r²SCAN predicts that a FePd6Au(113) slab [P4/mmm] has a specific surface energy of 1.58 J m⁻². r²SCAN gives a CaMgTe2(21-34) slab [R-3m] a specific surface energy of 0.45 J m⁻². r²SCAN gives Nb6Mn6ZnGaSi4 [C2/m] a net magnetic moment μ of 0.00 μB per atom. r²SCAN gives BaSb2 [P21/c] an average volume per atom of 38.9 Å^3/atom. Experiment gives BaSb2 (P21/m) a volume of 35.13 Å³/atom (diffraction). r²SCAN gives CoSnGe [P21] a density of 6.73 g/cc, an energy relative to the most stable decomposition products of 68 meV per atom, a cohesive energy E_c of 3.96 eV per atom and a Fermi-level density of states of 0.09 per eV per atom. HSE06 gives L21 Fe2NbAl a computed min. direct gap of 1.18 eV. r²SCAN+rVV10 predicts that Ni2SiTe4 [Pm] has an average volume per atom of 23.0 Å^3/atom. r²SCAN predicts that the (102) surface of MnIrSi [Pnma] has a work function φ of 4.44 eV. HSE06+D3 predicts that ScSbS3 [P2_1/m] has a computed min. direct gap of 1.53 eV, a computed fundamental gap including spin–orbit effects of 1.14 eV, a density of 3.96 g/cc and an energy relative to the most stable decomposition products of 50 meV per atom. r²SCAN predicts that Nb2MoZn6 [P6_3/mmc] has a density of 8.67 g/cc and a Fermi-level density of states of 0.39 per eV per atom. r²SCAN predicts that ZrPdB [P321] has a density of 8.47 g/cc, an energy relative to the most stable decomposition products of 38 meV per atom, a cohesive energy E_c of 6.22 eV per atom and a Fermi-level density of states of 0.29 per eV per atom. r²SCAN predicts that SrLa3SbSe4 [P4/mmm] has a density of 5.41 g/cc, an energy relative to the most stable decomposition products of 313 meV per atom, a cohesive energy E_c of 4.78 eV per atom and a Fermi-level density of states of 0.15 per eV per atom.